First-principles data

B2 CoFe in Pm3̄m, no. 221, external pressure of 3 GPa by MEAM (force field) (remark: without LO-TO splitting) => highest Γ-point phonon frequency 294 1/cm
antifluorite lithia, external pressure of 4 GPa by HSE06@PBE => calculated minimum direct band gap 7.487 eV
HfWZr₂Si₄ in Pm, no. 6, -3% [010] uniaxial strain, lateral dimensions fixed by GGA-PBE => density of states N(E) averaged over approximately E_F ± 0.2 eV 0.420 states/eV per atom
Pb6SSe3Te2 in Pm, -3% uniaxial strain along [001] by GGA-PBEsol => lattice constant a 7.657 Å, unit-cell edge length b 4.418 Å, lattice parameter c 10.39 Å, density 8.354 g/cm^3, average nearest-neighbour interatomic distance 3.041 Å, min. Se–1NN distance 3.034 Å
CsCl-type IrAl by r²SCAN (remark: doubtful: the smearing may have much effect on the result) => polycrystalline shear modulus in the Voigt-Reuss-Hill approximation 110.7 GPa, polycrystalline Young's modulus (Hill) 290.1 GPa, C11 354.6 GPa, C12 203.7 GPa, VRH Poisson's ratio 0.310, longitudinal wave velocity of the polycrystalline aggregate 5.442 km s⁻¹
ZnScGaC₂ in P4̄m2, no. 115 by SevenNet-0 (machine-learned potential) => bulk elastic modulus 139 GPa
platinum, external pressure of 3 GPa by revTPSS => volume per atom 14.9 Å³/atom [expt.: Pt (Fm-3m) at ambient pressure: volume 15.09 Å³/atom (diffraction)]
HfZr₃O₈ in C222, no. 21 by PBEsol+U (remark: doubtful) => direction-averaged hole mass m_h (harmonic mean) 1.163 m0
TaWMo2C4 in P-6m2, +3% uniaxial strain along [1-100] by PET-OMat-S (machine-learned potential) => elastic strain energy 4.580 meV/atom, uniaxial stress (tension positive) 4.149 GPa
Sn₂S₃Se in P3m1, no. 156, ε_biax = -1.5% in the (112̄0) plane by PBE0@PBE => calculated electronic band gap 1.76 eV
L10 NiFe, [001] axis strained uniaxially by -1.6% by GGA-PBEsol => mean lateral strain ε_lat 0.598 %
ZrSi₅C₆ in P3m1, no. 156, lattice fixed to that of TiSi₅C₆ by DFT-LDA => calculated electronic band gap 0.98 eV